Mg4TiN4 (P-43m), C substituting for N, 25% C
functional: DFT (PBE)
total spin magnetic moment of the cell: 1 Bohr magnetons
highest spin magnetic moment among all atomic sites: 0.336 Bohr magnetons

Na2K2AsCl (No. 31)
functional: DFT (PBEsol)
volume per atom: 29 Å3/atom

WN (No. 156), neutral H in an interstitial position, 36-atom simulation cell, N-rich chemical potentials
functional: DFT (PBEsol)
energy of formation: -0.2 eV

hcp Ti, neutral vacancy, 36-atom cell, chemical potentials of the pure elements
functional: GFN1-xTB (tight binding)
energy of formation: 0.5 eV
expt.: Ti (P63/mmc): vacancy formation energy 1.27 eV

FeCo2Pt (Pmmm), (110) surface, 6.3 Å film
functional: DFT (PBEsol)
nearest-neighbor distance averaged over all atoms: 2.455 angstrom
extent of the slab's atomic coordinates along the surface normal: 4.212 angstrom
shortest interatomic distance: 2.356 angstrom

Mo2Se3Te (P3m1), Cl substituting for Se (site 1 of 6), 5.56% Cl
functional: PBE+D3(BJ)
remark: doubtful
total spin magnetic moment of the cell: 0.251 Bohr magnetons
highest spin magnetic moment among all atomic sites: 0.062 Bohr magnetons

KCsPO3F (No. 62)
functional: DFT (PBEsol)
ΔE_mix vs. Pnma K2PO3F and Pnma Cs2PO3F: 5.095 meV atom⁻¹

CoF2 (P42/mnm), (100) surface, 9.2 Å film
functional: DFT (PBEsol)
valence band maximum below the vacuum level: 5.7 eV

Sn4Se3S5 (No. 8)
functional: PBE+D3
volume per atom: 25 Å3/atom

Ge4CoSi11 (No. 8), small pair separation
functional: HSE03
highest spin magnetic moment among all atomic sites: 1.534 Bohr magnetons

MnS (No. 225), Fe at the Mn position, 1 in every 16 substituted
functional: SevenNet-l3i5 (machine-learned potential)
remark: not the ground state
ΔE_sub: 1.1 eV

diamond cubic Si (Fd-3m)
functional: optB88-vdW
Hill shear modulus: 63.51 GPa
VRH-averaged elastic modulus E: 153.8 GPa
elastic modulus C11: 153.2 GPa
elastic modulus C12: 56.23 GPa
elastic modulus C44: 76.08 GPa
expt.: shear modulus 63.7 GPa (diamond cubic, 300 K, square root of c44(c11-c12)/2 from single-crystal constants), Young's modulus 160 GPa (diamond), C11 167.4 GPa (diamond structure, elastic wave velocity), C12 63.9 GPa (diamond cubic, single crystal, 300 K, picosecond acoustics phonon imaging), C44 79.6 GPa (single crystal, 298 K, adiabatic)

NiFeLi2O4 (No. 119), (100)-oriented surface, 3.9 Å thick film
functional: PW91
total magnetic moment per atom: 0.6 Bohr magnetons per atom

h-MgO (No. 194)
functional: DFT (r2SCAN)
calculated band gap: 3.9 eV
expt.: MgO (phase not stated): band gap 7.8 eV (bulk value, approximate)

calcite-type InBO3, neutral H in an interstitial position, 40-atom cell, chemical potentials of the pure elements
functional: DFT (PBE)
energy of formation: 1.7 eV

FeNi (No. 166), (10-10)-oriented surface, 3.6 Å thick film
functional: DFT-LDA
density of states within about 0.2 eV of the Fermi energy: 1.244 states/eV per atom
DOS spin polarization near EF: -70.94 %
highest spin magnetic moment among all atomic sites: 2.952 Bohr magnetons

CuInAl (Fmmm), (110) surface, 4.4 Å film
functional: DFT (PBEsol)
surface formation energy: 1.0 J m-2

PtS2 (No. 164), freestanding sheet, 3-layer stack
functional: MACE-MPA-0+D3(BJ) (machine-learned potential)
cleavage energy Ecl: 0.6 J m-2

W2Mo2Se7Te (P3m1), neutral Mo vacancy (next to 6 Se), 36-atom cell, from the pure elements
functional: PBE+D3(BJ)
energy of formation: 5.4 eV

WNi, (110) thin film, approx. thickness 9 Å, Pt instead of the outermost W
functional: DFT (PBEsol)
nearest-neighbor distance averaged over all atoms: 2.547 angstrom
height difference Δz between the highest and lowest atoms: 7.363 angstrom
distance from a substituent to the closest unsubstituted atom of the slab: 2.589 angstrom

Al2In3AsSb4 (No. 160)
functional: PBE+D3(BJ)
remark: doubtful: it includes the strain energy of another functional's geometry
ΔEf: -0.1 eV atom⁻¹

L10 IrV (P4/mmm), (110) surface, 5.8 Å film
functional: MACE-MPA-0 (machine-learned potential)
surface formation energy: 2.8 J m-2

Al3Ir (No. 221), (111)-oriented surface, 8.9 Å thick film
functional: revPBE
calculated band gap: 0.0 eV

In2SeS (Pmn21)
functional: DFT (PBEsol)
reciprocal of the direction-averaged inverse hole effective mass: 0.294 m_e
Hill shear modulus: 19.51 GPa
VRH-averaged elastic modulus E: 48.64 GPa
maximum zone-centre vibrational frequency of the computational cell: 295.8 cm-1
ΔE_mix vs. Pnnm InS and Pnnm InSe: 6.350 meV atom⁻¹
Poisson's ratio (Voigt–Reuss–Hill average): 0.247